Simulation summary

rSCAN predicts that Cd3SbClI2 (Pm) has a computed band gap of 0.92 eV.

GLLB-SC gives SrYScTe4 (P2/m) a computed band gap of 1.67 eV.

DFT-LDA gives MgAgCl3 (No. 162) (under biaxial strain of -1.2% in the (11-20) plane) a computed band gap of 3.09 eV.

DD-RSH-CAM predicts that ordered Zr0.5Ti0.5S3 (No. 6) has a computed band gap of 1.65 eV.

mBJ predicts that SrSc2O4 (Fd-3m) (on the lattice of CaSc2O4) has a computed band gap of 5.03 eV.

MS1 gives 1T-hafnium(IV) selenide a computed band gap of 0.71 eV. Experiment gives it a band gap of 1.24 eV (300 K, transmittance and thermoreflectance).

LC-ωPBE predicts that B4CO4 (No. 82) (under an applied pressure of 5 GPa) has a computed band gap of 12.63 eV.

DFT-LDA predicts that ScHfMo4 (No. 216) (under an applied pressure of 2.5 GPa) has a computed band gap of 0.00 eV.

MGGAC predicts that CsSbBr6 (No. 148) has a computed band gap of 1.77 eV.

DFT-LDA predicts that LiVPtZn (F-43m) has a computed band gap of 0.00 eV.

r2SCAN0+SOC predicts that Cd4HgSeTe4 (No. 82) (+1.2% uniaxial deformation along [110]) has a computed band gap of 1.76 eV.

hybrid DFT (HSE06) gives GaSb3Se4Te2 (No. 160) ((0001)-plane biaxial strain: +1.6%, cell clamped out of plane) a computed band gap of 0.37 eV.

DFT (PBEsol) gives ordered Sc0.5Ga0.5N (No. 166) (-1% uniaxial deformation along [0001]) a computed band gap of 1.35 eV.

HISS predicts that tantalum diantimonide (No. 129) (using the HfSb2 cell parameters) has a computed band gap of 0.00 eV. Experimentally, unstrained TaSb2 (C2/m) has a band gap of 0 eV (a metal, no gap).

HSE12s gives ZrCuGaAl (Pmmm) a computed band gap of 0.00 eV.

DFT (r2SCAN) predicts that VRu3O8 (No. 71) has a computed band gap of 0.00 eV.